First-principles data

Formula & Symmetry & System & expt. & Theory & Remark & Volume [Å³/atom] \\
\hline
In4BAs3Sb2 & Cm & +1% biaxial strain in the (001) plane & - & SG4 & - & 27 \\
triclinic C$_6$H$_{12}$N$_2$O$_8$ & P$\bar{1}$ & pressurized to 2 GPa & C6H12N2O8 (P-1) at ambient pressure: volume 8.99 Å³/atom (120 K, diffraction) & HSE06+D3 & - & 8 \\
monoclinic S & C2/c & (100) in-plane biaxial strain of +1.5% & unstrained S (Fddd): volume 25.78 Å³/atom (diffraction) & rev-vdW-DF2 & - & 25 \\
monoclinic Pb$_4$CdTe$_5$ & C2/m & - & - & GFN1-xTB (tight binding) & - & 30 \\
cotunnite HfO$_2$ & Pnma & (001) in-plane biaxial strain of -1.5% & unstrained HfO2 (P21/c): volume 11.53 Å³/atom (diffraction) & DFT-PBEsol & - & 9 \\
cubic Mo$_3$Al$_2$C & P4$_1$32 & (110) in-plane biaxial strain of +3% & - & DFT-PBEsol & - & 14 \\
orthorhombic BiSbO$_4$ & Cmmm & - & BiSbO4 (C2/c): volume 12.86 Å³/atom (293 K, diffraction) & DFT-PBEsol & - & 14 \\
hexagonal Pd$_2$Al & P6$_3$/mmc & - & - & DFT-PBEsol & - & 14 \\
hexagonal LuSe & P6$_3$/mmc & - & LuSe (Fm-3m): volume 21.67 Å³/atom (diffraction) & MACE-MPA-0 (machine-learned potential) & - & 23 \\
orthorhombic UCo$_2$Si$_2$ & Fmmm & - & - & PET-OMat-S (machine-learned potential) & - & 14 \\
rhombohedral Sc$_4$Al$_3$N$_7$ & R3m & - & - & hybrid DFT (HSE06) & - & 10 \\
orthorhombic Sr$_3$CaAu$_6$Ag$_2$ & F222 & pressurized to 1 GPa & - & DFT (r2SCAN) & - & 24 \\
monoclinic RbKMoCl$_4$Br$_2$ & C2 & +2.4% axial strain in the [001] direction & - & DFT (r2SCAN) & - & 30 \\
Au4InGaAl2S8 & Amm2 & - & - & DFT (r2SCAN) & - & 22 \\
monoclinic C$_{10}$H$_{10}$Fe & P2$_1$/c & pressurized to 2 GPa & - & rVV10 & - & 8 \\
monoclinic Zr$_2$Pt$_2$Se$_5$Te$_3$ & Pm & -1.6% axial strain in the [100] direction & - & r2SCAN+rVV10 & - & 25 \\
hexagonal VCrCo$_6$ & P$\bar{6}$m2 & - & - & DFT-PBEsol & - & 10 \\
tetragonal Pb$_3$Sn$_3$S$_2$Te$_4$ & P4mm & - & - & DFT (r2SCAN) & - & 32 \\
C6H6ClNO & P21 & - & - & SevenNet-l3i5+D3(BJ) (machine-learned potential) & doubtful: it relaxed to a cell whose proportions differ from the given one's by over 8% & 10 \\
tetragonal SrCu$_2$Si$_2$ & I4/mmm & pressurized to 16 GPa & - & DFT-PBEsol & - & 15 \\
orthorhombic MgLa$_3$O & Pmmm & - & - & HISS & - & 28 \\
tetragonal GdPdBi & P4/nmm & - & - & PET-OMat-S (machine-learned potential) & - & 28 \\
Ta2W3C2N3 & Amm2 & -3% biaxial strain in the (010) plane & - & DFT (r2SCAN) & - & 10 \\
U2Cu4Sb5 & I4/mmm & - & - & DFT (r2SCAN) & - & 22 \\